* Cd4ZnO5 [R3m], (11-20) surface, 5.2 Å film: HSE06 calculated direct band gap 2.095 eV [measured: Cd0.8Zn0.2O (alloy, Fm-3m): optical gap = 2.52 eV (film, Optical gap)]
* rhombohedral MgSnSi$_2$O$_6$ [R3], two-dimensional structure, number of layers: 1: r²SCAN+D3(BJ) calculated direct band gap 4.446 eV
* orthorhombic BaCaCdAs$_2$(100) slab [Cmc2$_1$], 6.6-Å-thick slab: HISS calculated direct band gap 1.111 eV
* Cs2GeCl4Br2 [I4/mmm], (100) surface, 11.1 Å film: HSE06 calculated direct band gap 3.136 eV
* orthorhombic Pb$_3$O$_4$(100) slab [Pbam], 17.0-Å-thick slab: HISS calculated direct band gap 3.012 eV
* orthorhombic BaSn$_2$O$_3$ [Imma]: HSE06 calculated direct band gap 1.443 eV
* orthorhombic CsRb$_4$Br$_5$(010) slab [Immm], 10.4-Å-thick slab: HSE06 calculated direct band gap 5.315 eV
* K3NbO2S2 [Fmm2], (110) surface, 6.9 Å film: r²SCAN calculated direct band gap 3.585 eV